Calculated properties

* Ca2N2S (C2/c), +1.6% uniaxial strain along [010]: SevenNet-l3i5 (machine-learned potential) (remark: without LO-TO splitting) top optical phonon 1667 cm⁻¹
* tetragonal AsCaGeRu$_{2}$ (I4mm), +1% biaxial strain in the (100) plane, other dimensions held: PET-OMat-S (machine-learned potential) (remark: without LO-TO splitting) top optical phonon 271 cm⁻¹
* orthorhombic CdSeTe$_{3}$Zn$_{3}$ (Amm2): PBEsol (remark: without LO-TO splitting) top optical phonon 196 cm⁻¹
* rhombohedral Al$_{4}$As$_{3}$In$_{3}$P$_{4}$ (R3m), at 3 GPa: r2SCAN (remark: without LO-TO splitting) top optical phonon 472 cm⁻¹
* anatase-type NOTa, +1.5% biaxial strain in the (001) plane: PBEsol (remark: without LO-TO splitting) top optical phonon 779 cm⁻¹ [measured: unstrained NOTa (P21/c): highest zone-centre phonon 835 cm⁻¹ (powder, Raman at ambient conditions)]
* orthorhombic CuTa (Cmcm): MACE-MPA-0 (machine-learned potential) (remark: without LO-TO splitting) top optical phonon 215 cm⁻¹
* α-As$_{2}$Te$_{3}$: r2SCAN+D3(BJ) (remark: without LO-TO splitting) top optical phonon 204 cm⁻¹ [measured: highest zone-centre phonon 200 cm⁻¹ (alpha, monoclinic, powder, 300 K, Raman spectroscopy)]
* monoclinic Ca$_{2}$HfP$_{3}$SbZr (Pm): PET-MAD-S 1.6 (machine-learned potential) (remark: without LO-TO splitting) top optical phonon 312 cm⁻¹
* hexagonal Al$_{3}$C$_{3}$La (P6$_{3}$/mmc): PBEsol (remark: without LO-TO splitting) top optical phonon 784 cm⁻¹
* tetragonal Ag$_{3}$PS$_{4}$ (I$\bar{4}$2m): r2SCAN (remark: without LO-TO splitting) top optical phonon 488 cm⁻¹
* CrB-type BNi, +1.5% shear strain between [010] and [100]: HSE06 (remark: without LO-TO splitting) top optical phonon 797 cm⁻¹
* tetragonal Mg$_{2}$ScSn (P4/mmm), -1.2% biaxial strain in the (001) plane: WC (remark: without LO-TO splitting) top optical phonon 290 cm⁻¹
* monoclinic AgBrHI (Pm): r2SCAN (remark: without LO-TO splitting) top optical phonon 2250 cm⁻¹
* trigonal CaO$_{6}$OsRu (P312): PBEsol (remark: doubtful: the cells may be in different spin or electronic states, so their differences needn't come from the stated change; without LO-TO splitting) top optical phonon 635 cm⁻¹
* HgZn5Se2Te4 (P3m1): Stillinger-Weber (force field) (remark: without LO-TO splitting) top optical phonon 304 cm⁻¹
* orthorhombic Al$_{2}$CoCu (Imm2): PET-OMat-S (machine-learned potential) (remark: without LO-TO splitting) top optical phonon 384 cm⁻¹
* tetragonal BCaN$_{3}$Sr$_{2}$ (P4/mmm): vdW-DF3-opt2 (remark: without LO-TO splitting) top optical phonon 1668 cm⁻¹
* AgInSe2 (R-3m), -0.75% uniaxial strain along [1-100]: r2SCAN (remark: without LO-TO splitting) top optical phonon 176 cm⁻¹ [measured: unstrained AgInSe2 (I-42d): highest zone-centre phonon 219 cm⁻¹ (single crystal, polarised far-infrared reflectivity at room temperature)]
* Ca2Zn2SeTe3 (Cm): PBEsol (remark: without LO-TO splitting) top optical phonon 226 cm⁻¹
* monoclinic NaNiO$_{2}$ (P2$_{1}$/c): r2SCAN (remark: without LO-TO splitting) top optical phonon 585 cm⁻¹
* gray antimony (Sb), +2.25% shear strain between [1-100] and [0001]: optB88-vdW (remark: without LO-TO splitting) top optical phonon 148 cm⁻¹ [measured: Sb (R-3m): highest zone-centre phonon 150 cm⁻¹ (at room temperature, by Raman spectroscopy, on crystalline antimony of 99.999% purity)]
* trigonal Mg$_{4}$O$_{8}$SiSn (P3m1): r2SCAN (remark: without LO-TO splitting) top optical phonon 909 cm⁻¹
* tetragonal BrOP (P4/nmm): SevenNet-0+D3(BJ) (machine-learned potential) (remark: without LO-TO splitting) top optical phonon 575 cm⁻¹
* tetragonal PtTa$_{7}$ (I4/mmm), -1.5% uniaxial strain along [100], other dimensions held: HSE06 (remark: without LO-TO splitting) top optical phonon 200 cm⁻¹